DFT results

Q: What does r²SCAN give for rhodochrosite (manganese(II) carbonate) in R-3c (+2% biaxial strain parallel to (10-10))?
A: The calculated minimum direct band gap is 3.535 eV.

Q: What does LDA give for tetragonal ordered CdS0.6Se0.4 in I-4m2?
A: The calculated minimum direct band gap is 0.596 eV.

Q: What does GW (G0W0 from PBE) give for hexagonal MoSSe in P63mc (under uniaxial strain of -0.8% in the [1-100] direction) (remark: doubtful)?
A: The calculated minimum direct band gap is 1.415 eV.

As measured, NaBiS2 (alloy, Fm-3m) has a band gap of 1.4 eV (nanostructure, optical absorption).
Q: What does r²SCAN give for hexagonal sodium bismuth sulfide (NaBiS2) in P-6m2?
A: The calculated minimum direct band gap is 2.146 eV.

Q: What does HSE03 give for hexagonal ScInO3 in P63/mmc (+3% biaxial strain parallel to (10-10))?
A: The calculated minimum direct band gap is 3.558 eV.

Q: What does PBE give for hexagonal KPb2PBr2 in P-6m2 (at 2 gigapascals)?
A: The calculated minimum direct band gap is 0.420 eV.

Task: estimate the PBEsol result for rhombohedral SrMgSe2 in R-3m (+0.75% biaxial strain parallel to (0001)).
Answer: calculated minimum direct band gap 2.135 eV

Task: estimate the PBEsol result for trigonal GaAl2P3 in P3m1.
Answer: calculated minimum direct band gap 1.895 eV

Q: What does GW (G0W0 from PBE) give for tetragonal lithium hydroxide (LiOH) in P4/nmm ([100] axis strained by +1.5%, remaining dimensions unchanged)?
A: The calculated minimum direct band gap is 7.429 eV.

Q: What does LDA give for trigonal Mg2ZnO3 in P-3m1?
A: The calculated minimum direct band gap is 3.250 eV.

Q: What does LDA give for tetragonal Pb3ZrTi2O9 in P4mm?
A: The calculated minimum direct band gap is 2.755 eV.

Q: What does HSE06 give for monoclinic YSc4InN6 in Cm (-1% biaxial strain parallel to (100))?
A: The calculated minimum direct band gap is 1.610 eV.